Simulation summary

GGA-PBEsol gives PbMg₅S₄Se₂ (P3m1) an enthalpy of formation of -1.18 eV atom⁻¹.

HSE gives Cu₂AgInTiSe₄ (P-42m) an enthalpy of formation of -0.62 eV atom⁻¹.

Experiment gives MgTiO3 (R-3) a formation enthalpy of -1572.6 kJ/mol (298.15 K, solution calorimetry). SCAN+rVV10 gives MgTiO₃ (magnesium metatitanate) (R32) (ordered, space group R32, 12% unlike pairs) (remark: doubtful: it includes the strain energy of another functional's geometry) an enthalpy of formation of -3.18 eV atom⁻¹.

r²SCAN predicts that Ca₂PH (P4/nmm) has an enthalpy of formation of -1.06 eV atom⁻¹.

LDA gives NaHg₂AlS₄ (I-42m) (remark: doubtful: it includes the strain energy of another functional's geometry) an enthalpy of formation of -0.78 eV atom⁻¹.

MACE-MPA-0 (machine-learned potential) gives Ni3AgCu2Sn2 (R3m) an enthalpy of formation of -0.01 eV atom⁻¹.

HSE predicts that Ba2RuFeSe6 (Fm-3m) (remark: doubtful: it includes the strain energy of another functional's geometry) has an enthalpy of formation of -0.88 eV atom⁻¹.

SevenNet-l3i5 (machine-learned potential) gives MgAs₂ (Cmce) an enthalpy of formation of -0.29 eV atom⁻¹.

r²SCAN predicts that Hf2SiNi4Ge4 (Immm) has an enthalpy of formation of -0.35 eV atom⁻¹.

Measurements on PbO2 (tetragonal, P42/mnm) find a formation enthalpy of -277.4 kJ/mol (298 K). SevenNet-0 (machine-learned potential) gives pyrite-type lead(IV) oxide (Pa-3) an enthalpy of formation of -0.81 eV atom⁻¹.

BEEF-vdW predicts that Ba₂ZnAg₃Sn₄ (P-4m2) has an enthalpy of formation of -0.38 eV atom⁻¹.

GGA-PBEsol predicts that TiCo2PdSi5 (P3m1) has an enthalpy of formation of -0.54 eV atom⁻¹.

MACE-MPA-0 (machine-learned potential) gives SrPdSb₂O₆ (R3) an enthalpy of formation of -1.41 eV atom⁻¹.

PET-OMat-S (machine-learned potential) gives MgYPd (P63/mmc) an enthalpy of formation of -0.61 eV atom⁻¹.

MACE-MPA-0 (machine-learned potential) gives Hf4N (Cmce) an enthalpy of formation of -0.79 eV atom⁻¹.

MACE-MPA-0 (machine-learned potential) predicts that SrCu2O3 (Pmmn) has an enthalpy of formation of -1.46 eV atom⁻¹.

GGA-PBEsol gives Sc₄FePd (P4/mmm) an enthalpy of formation of -0.32 eV atom⁻¹.

MACE-MPA-0 (machine-learned potential) gives AlB4N2P3 (R3m) (remark: doubtful: it includes the strain energy of another functional's geometry) an enthalpy of formation of -0.16 eV atom⁻¹.

Experiment gives FeCo2Ga (Fm-3m) a formation enthalpy of -103.2 kJ/mol (powder, 298 K, high-temperature direct synthesis calorimetry). LDA predicts that FeCo₂Ga (P4/mmm) has an enthalpy of formation of -0.18 eV atom⁻¹.

MACE-MPA-0 (machine-learned potential) gives Co5Ga3 (Cmmm) an enthalpy of formation of -0.18 eV atom⁻¹.

r²SCAN predicts that Au₂MnSiS₃Te (Cm) (remark: doubtful: it includes the strain energy of another functional's geometry) has an enthalpy of formation of -0.36 eV atom⁻¹.

MACE-MPA-0 (machine-learned potential) predicts that Ge₅Se₇ (C2/m) (remark: doubtful: it relaxed to a cell whose proportions differ from the given one's by over 8%) has an enthalpy of formation of -0.18 eV atom⁻¹.

In the lab, Pd3In7 (Im-3m) shows a formation enthalpy of -0.446 eV per atom (at 300 K, by direct drop calorimetry). mBEEF gives Pd₃In₇ (Im-3m) an enthalpy of formation of -0.48 eV atom⁻¹.

Experimentally, ThOI2 (phase not stated) has a formation enthalpy of -237.4 kcal/mol (heat of solution). MS0 gives ThOI₂ (R3m) (remark: doubtful: it includes the strain energy of another functional's geometry) an enthalpy of formation of -2.40 eV atom⁻¹.

rSCAN gives Mg2LiAlTe4 (I-42m) (remark: doubtful: it includes the strain energy of another functional's geometry) an enthalpy of formation of -0.95 eV atom⁻¹.

PET-OMat-S (machine-learned potential) predicts that Ga₂AlN₃ (C222) has an enthalpy of formation of -0.82 eV atom⁻¹.

r2SCAN+rVV10+SOC gives Pb4H8N2S2 (C2/c) an enthalpy of formation of 0.08 eV atom⁻¹.

r²SCAN predicts that NbPbAs (P4/nmm) has an enthalpy of formation of 0.16 eV atom⁻¹.

MACE-MPA-0 (machine-learned potential) predicts that IrPtGe₂Si₂ (R-3m) has an enthalpy of formation of -0.35 eV atom⁻¹.

LDA predicts that Pb₂CdSnTe₄ (P2/m) (remark: doubtful: it includes the strain energy of another functional's geometry) has an enthalpy of formation of -0.27 eV atom⁻¹.

PET-MAD-S 1.6 (machine-learned potential) gives V₄Pt₅Pd (P4/mmm) an enthalpy of formation of -0.54 eV atom⁻¹.

WC gives Ba₂Cu₆In (P-3m1) an enthalpy of formation of 0.06 eV atom⁻¹.